Calculated properties

Ba3Pt4Sc (P4/mmm) by vdW-DF-cx+U => computed VBM–CBM gap 0.00 eV
rhombohedral BiFeO3, (11-20) biaxial strain, ε = +1% by HSE06 (remark: doubtful) => m_h* (harmonic average over directions) 1.861 m_0
Ir3Zn2 (R-3m), constrained to the Ir3Cu2 lattice by PBEsol => computed VBM–CBM gap 0.00 eV
A15 Nb3Sn (Pm-3n), -1% biaxial strain in the (110) plane by optB86b-vdW => computed VBM–CBM gap 0.00 eV [experiment: unstrained Nb3Sn (A15, Pm-3n): band gap 0 eV (a metal, no gap)]
cubic Hf3N4, (110) biaxial strain, ε = -1.5% by r2SCAN => volume per atom 10.6 Å^3/atom [experiment: unstrained Hf3N4 (I-43d): volume 10.75 Å³/atom (diffraction)]
AlNi5 (Pmmn) by rev-vdW-DF2 (remark: doubtful: it includes the strain energy of another functional's geometry) => E_f -0.28 eV/atom
B6Ir21Sn2 (Fm-3m), under 5 GPa pressure by r2SCAN => lattice parameter a 11.44 Å, mass per unit volume 19.25 g/cm³, average nearest-neighbor distance 2.310 Å, minimum first-shell distance around Ir 2.245 Å, distance from Ir to its farthest first-shell neighbor 2.699 Å, relative volume variation -1.457 %
rock-salt LaSb (Fm-3m) by optB86b-vdW => DOS within ~0.2 eV of E_F 0.139 states/eV per atom
NiAs-type BaO (P63/mmc), under 16 GPa pressure by PBEsol (remark: doubtful: two programs disagree under PBEsol) => m_h* (harmonic average over directions) 0.998 m_0
Co7Pd2Y3 (R-3m) by SevenNet-0 (machine-learned potential) => lowest q = 0 optical phonon frequency ν_opt (minus sign if imaginary) 67.30 1/cm
ordered W0.75Mo0.25S2 (Imm2), (010) biaxial strain, ε = -1% by SevenNet-0+D3(BJ) (machine-learned potential) => volume per atom 17.0 Å^3/atom
Ba3Co (Cmmm) by HSE06 => E_f 0.48 eV/atom